| Formula | Space group | System | Functional | Computed band gap [eV] | measured |
|---|---|---|---|---|---|
| AuFe4Zr | F-43m, #216 | (001)-plane biaxial strain: -1.5%, cell clamped out of plane | HISS | 0.00 | - |
| Ga3Ag2Ca | P6/mmm, #191 | - | BEEF-vdW | 0.00 | - |
| BiY3O2S4 | Cm, #8 | - | r2SCAN | 2.01 | - |
| InRb2KF4 | Pm, #6 | - | HSE06 | 3.92 | - |
| AlGa2N3 | I-4m2, #119 | - | DD-RSH-CAM | 4.32 | AlGa2N3 (alloy, P63mc): band gap = 4.09 eV (film, photoluminescence peak) |
| Sn5S4Te | C2/m | - | HSE06 | 0.00 | - |
| NiLiP | P4/nmm, #129 | - | HSE06 | 0.00 | - |
| zirconium orthogermanate | I41/amd, #141 | - | HSE06 | 6.28 | - |
| Au2TiHf | P4mm, #99 | under 10 GPa pressure | LDA | 0.00 | - |
| wurtzite InN | P63mc | - | PBE0 | 1.27 | band gap = 0.7 eV (300 K, direct) |
| Pd3Ag2Sn | P2/m | - | HSE06 | 0.00 | - |
| BeZnSe2 | I-42d | - | DSH | 4.07 | - |
| Pd3CdMgSi | R3m, #160 | uniaxial strain ε = +0.8% along [1-100] | HSE06 | 0.00 | - |
| ferroelectric lithium metaniobate | - | - | LDA | 3.54 | optical gap = 3.78 eV (single crystal, indirect, non-reduced crystal, optical absorption) |
| ZnCd6Se7 | R3m, #160 | in the unit cell of Cd6ZnS7 | BEEF-vdW | 0.92 | - |
| CuAu3 | Pmm2, #25 | - | LDA | 0.00 | CuAu3 (ordered L1_2, Pm-3m): band gap = 0 eV (metallic, no gap) |
| AuMgCu2 | P4/mmm | on the lattice of AuAgCu2 | HISS | 0.00 | - |
| chalcopyrite zinc germanium diarsenide | I-42d, #122 | uniaxial strain ε = -2% along [100] | evGW0@r²SCAN | 1.17 | unstrained ZnGeAs2 (I-42d): band gap = 1.15 eV |
| AlGaPSb | R3m, #160 | - | M06-SX | 0.94 | - |
| zinc telluride | P6422, #181 | -2.4% uniaxial deformation along [1-100], cell otherwise fixed | HSEsol | 1.43 | unstrained ZnTe (sphalerite, F-43m): band gap = 2.25 eV (at Γ) |
| Sc3YAlN5 | I4mm | - | HSE06 | 1.08 | - |
| ZrNaKCl6 | I-4, #82 | - | r2SCAN | 4.02 | - |
| SnGe3Si6 | I-4m2, #119 | - | r2SCAN | 0.48 | - |
| Ag4Mg2Ba | I4/mmm, #139 | - | HSE06 | 0.00 | - |
| SrO2 | Cmcm | - | DSH | 7.06 | - |
| VInSbF6 | P3 | +2% biaxial strain in the (0001) plane, other dimensions held | HSE12s | 3.08 | - |
| GaInSeTe | P3m1, #156 | - | HSE06+D3 | 0.91 | - |
| GaAl3Sb4 | P-43m | - | GW (G₀W₀@r²SCAN) | 1.21 | - |
| barium tungsten oxide | P21/m, #11 | - | r2SCAN | 2.86 | - |
| clinopyroxene MgGeO3 | C2/c | - | GW (G₀W₀@r²SCAN) | 5.49 | MgGeO3 (Pbca): optical gap = 5.68 eV (polycrystal, 295 K, diffuse reflectance) |
| NaZr2PTe2 | R-3m | on the lattice of NaZr2AsTe2 | BLYP | 0.00 | - |
| Ga3ZnHf2 | R-3m, #166 | - | r²SCAN+SOC | 0.00 | - |